Ga2 S3 Se1 Zn1 [Cm, #8] by r2SCAN+D4 (remark: doubtful) → harmonic mean of the directional hole effective masses 0.448 m0
ordered Cs0.5K0.5HBr2 [I422, #97] by OFR2 (remark: doubtful) → harmonic mean of the directional hole effective masses 1.090 m0
C3 Mg1 N6 Zn2 [C2/m, #12] by r2SCAN meta-GGA → harmonic mean of the directional hole effective masses 0.864 m0, excess enthalpy over a mechanical mixture of R-3m MgCN2 and R-3m ZnCN2 0.612 meV/atom
ordered Cs0.25Rb0.5K0.25H [P4/mmm, #123], -4.5% biaxial strain in the (001) plane, other dimensions held by r2SCAN meta-GGA (remark: without LO-TO splitting) → highest phonon wavenumber at q = 0 (without LO–TO splitting) 761 cm⁻¹
B2 RuZr by DFT-LDA (remark: without LO-TO splitting) → highest phonon wavenumber at q = 0 (without LO–TO splitting) 192 cm⁻¹
Li2BaBiP (lithium barium bismuth phosphide) [I4mm, #107] by DFT-LDA → N(E) within ~0.2 eV of EF 0.203 states/eV per atom
CuCNSe [R3m] by r2SCAN meta-GGA → ΘD (elastic) 245.0 K
Ba2TiCuN (barium titanium copper nitride) [P4/mmm, #123] by vdW-DF-cx → N(E) within ~0.2 eV of EF 0.834 states/eV per atom
SnPb3O8 (tin lead oxide) [Pm, #6] by DFT (PBEsol) → atomic volume 13.0 A^3/atom
α-CaF2, +2% biaxial strain in the (110) plane by N12 → atomic volume 13.5 A^3/atom [observed: unstrained CaF2 (Fm-3m): volume = 13.58 Å³/atom (diffraction)]
Cs4BiAsSb4 [Fmm2] by r2SCAN meta-GGA → enthalpy of formation -0.51 eV/atom
La-Y-In-Cd compound LaYInCd [F-43m, #216] by DFT-LDA → atomic volume 26.4 A^3/atom